According to r2SCAN+rVV10, NbCoSn (F-43m) has a volume of 17 A^3/atom. In experiments on it, the volume is 17.53 Å³/atom (diffraction). According to r²SCAN, Co₄Ir₃ (R3̄m) has a volume of 13 A^3/atom. At the r2SCAN+rVV10 level, Rb₂NaBiSe₄ (I4̄2m) shows a modulus of rigidity of 9 GPa and a Young's modulus (Y) of 23 GPa. According to r²SCAN, the (010) surface of Mg₃Nb₂O₈ (C2/m) has a surface formation energy of 0.9 J/m2. At the r2SCAN+rVV10 level, Ta₄Nb₄Ru (I4/mmm) shows a K0 of 209 GPa. At the HSE level, lithium lead iodide (R3̄) shows a theoretical minimum direct band gap of 3.61 eV and a theoretical electronic band gap Eg with SOC included of 2.65 eV. According to r²SCAN, the (011) surface of Pb7In16ZrO40 (Fmm2) has a surface formation energy of 1.0 J/m2. According to a calculation of effective masses (r2SCAN on HSE06's structure, without spin-orbit coupling), CaLa₃AlS₇ (P6₃) has a conduction-band density of states effective mass of 3.57 m_0, a density of states effective mass of holes mdh of 1.58 m_0, a ⟨mh*⟩ of 1.06 m_0, a smallest vertical gap to the next band up among states near the conduction band edge of 0.00 eV, a smallest principal value of the conduction-band effective mass tensor of 1.83 m_0 and an electron effective mass in the heaviest direction of 3.02 m_0. At the r²SCAN level, the (321) surface of Ta2Ga (I4/mcm) shows a surface formation energy of 2.8 J/m2. At the r²SCAN level, HZO (P2₁) shows a STH level depth of 1.62 eV and a self-trapping energy of the hole polaron of 0.582 eV. According to r²SCAN, CaPdSb (Pnma) has a net magnetization of 0.0 Bohr magnetons per atom. At the r²SCAN level, Ca₂HgSe₃ (C2/c) shows a r2SCAN high-frequency relative permittivity of 8.43.